Simulation summary

With DFT (PBE), we obtain for AuFe3N (Pm-3m) an E_f of -0.1 eV per atom.
Calculations on Hf3Ir3Nb2 (P63/mcm) with DFT (r2SCAN) yield an E_f of -0.8 eV per atom.
With r2SCAN+rVV10, we obtain for InSiI5 (Cmme) an E_f of -0.4 eV per atom.
With r2SCAN+rVV10, we obtain for ordered Bi2Se1.5S1.5 (Pmn21) an E_f of -0.4 eV per atom.
With r2SCAN+rVV10, we obtain for As (Pm-3m) an E_f of 0.1 eV per atom. Experiment gives As (yellow) a formation enthalpy of 14.6 kJ/mol (relative to grey arsenic).
Calculations on BrC4La3N8 (P21/m) with r2SCAN+rVV10 yield an E_f of -1.1 eV per atom.
Calculations on FeO3Rb2 (Cmcm) with r2SCAN+U yield an E_f of -1.6 eV per atom.
With r2SCAN+U, we obtain for FeTiO3 (P1) an E_f of -2.6 eV per atom. In the lab, FeTiO3 (R-3) shows a formation enthalpy of -1246.4 kJ/mol, or -2.5836 eV/atom (298 K).
With r2SCAN+rVV10, we obtain for LiBF4 (Cmcm) an E_f of -3.2 eV per atom. Experiment gives LiBF4 (P3121) a formation enthalpy of -1838.4 kJ/mol (298 K).
With r2SCAN+rVV10, we obtain for H6Li2O6Pt (R-3) an E_f of -1.3 eV per atom.
With DFT (r2SCAN), we obtain for BaCaLaO6Ru (P21) an E_f of -2.6 eV per atom.
With DFT (r2SCAN), we obtain for ThTe (P63/mmc) an E_f of -1.2 eV per atom.
With DFT (r2SCAN), we obtain for CuGdMg (P-62m) an E_f of -0.2 eV per atom.
With r2SCAN+rVV10, we obtain for MoO3 (Ama2) an E_f of -2.1 eV per atom. Experiment gives MoO3 (Pnma) a formation enthalpy of -180 kcal/mol.
Calculations on F2Mg5S4 (P-4m2) with DFT (PBE) yield an E_f of -2.0 eV per atom.
With DFT (r2SCAN), we obtain for BGe3Ta5 (P63/mcm) an E_f of -0.5 eV per atom.
With DFT (r2SCAN), we obtain for CdPdSm (P-62m) an E_f of -0.7 eV per atom.
With DFT (PBE), we obtain for Ca5Ge (I4/mcm) an E_f of -0.2 eV per atom.
With r2SCAN+rVV10, we obtain for alpha-CrF4 (P42/mnm) an E_f of -2.7 eV per atom. Experimentally, CrF4 (P42/mnm) has a formation enthalpy of -1203 kJ/mol (give or take 0.027, at 298 K, from gas-phase and heterogeneous equilibria).
Calculations on B2SiW5 (I4/mcm) with DFT (r2SCAN) yield an E_f of -0.3 eV per atom.
Calculations on La2Lu3P4 (R-3m) with DFT (PBE) yield an E_f of -1.4 eV per atom.
Calculations on FPdSnSr (P4/nmm) with DFT (r2SCAN) yield an E_f of -2.0 eV per atom.
With HSEsol, we obtain for AgAsK2 (Cmcm) an E_f of -0.4 eV per atom.
With DFT (r2SCAN), we obtain for Zr4Ni3Rh (Amm2) an E_f of -0.6 eV per atom.
With PBE+D3, we obtain for Br8O2P2 (P-1) an E_f of -0.6 eV per atom.
Calculations on BBiMoO6 (P21) with r2SCAN+rVV10 yield an E_f of -2.1 eV per atom.
Calculations on Cd3PtZn (R-3m) with DFT (r2SCAN) yield an E_f of -0.3 eV per atom.
Calculations on Rh3Si5Th2 (Ibam) with DFT (r2SCAN) yield an E_f of -1.0 eV per atom.
Calculations on CoSe2Zn (P-4m2) with DFT (r2SCAN) yield an E_f of -0.6 eV per atom.
With r2SCAN+rVV10, we obtain for HKSe (P21/m) an E_f of -0.8 eV per atom. Experiment gives HKSe (R-3m) a formation enthalpy of -35.9 kcal/mol (298 K).
With r2SCAN+rVV10, we obtain for Br2CsI (R-3m) an E_f of -1.1 eV per atom.
With r2SCAN+rVV10, we obtain for Mo3RbS3 (P63/m) an E_f of -0.9 eV per atom.